Simulation summary

[DFT (r2SCAN)] orthorhombic SrO₂ (strontium peroxide) in Cmcm, no. 63, (1 0 0) surface, 10.3 Å slab: calculated smallest direct gap = 3.006 eV
[HSE03] HfNiGe in F-43m: calculated smallest direct gap = 1.548 eV, hole mass (harmonic mean over directions) = 0.440 m_e
[HSE12s] rhombohedral CuIrS₂(112̄0) in R3̄m, no. 166, 7.1 Å slab: calculated smallest direct gap = 1.293 eV
[hybrid DFT (HSE06)] BaSiTe3 in P-1, (100) surface, 5.6 Å film: calculated smallest direct gap = 2.088 eV
[DFT (LDA)] rhombohedral ordered Hf₀.₇₅Ti₀.₂₅S₂ in R3̄m, no. 166, two-dimensional crystal, 2 layers thick: calculated smallest direct gap = 0.558 eV
[BLYP] tetragonal Cs₂TeCl₄Br₂(1 0 0) in I4/mmm, no. 139, 15.1 Å slab: calculated smallest direct gap = 2.649 eV
[HISS+SOC] orthorhombic In₃P₂Sb in Cmc2₁, no. 36: calculated smallest direct gap = 0.841 eV, hole mass (harmonic mean over directions) = 0.157 m_e
[optB88-vdW] rhombohedral ordered Ga₀.₇₅Al₀.₂₅N(112̄0) in R3m, no. 160, 7.9 Å slab: calculated smallest direct gap = 1.722 eV [lab value: Ga0.75Al0.25N (alloy, P63mc): band gap 3.95 eV (film, 106 nm, 300 K, spectroscopic ellipsometry)]
[DFT (LDA)] tetragonal Cu₂ZnBr₄(1 0 1) in I4̄2m, no. 121, 14.9 Å slab: calculated smallest direct gap = 1.675 eV
[DFT (LDA)] trigonal SrMg₂F₆(112̄0) in P3̄1m, no. 162, 7.9 Å slab: calculated smallest direct gap = 6.093 eV
[r²SCAN+D3(BJ)] GeSiO4 in P-421m, (001) surface, 5.6 Å film: calculated smallest direct gap = 3.938 eV
[HISS] orthorhombic perovskite scandium aluminate(1 0 0), 10.4 Å slab: calculated smallest direct gap = 5.694 eV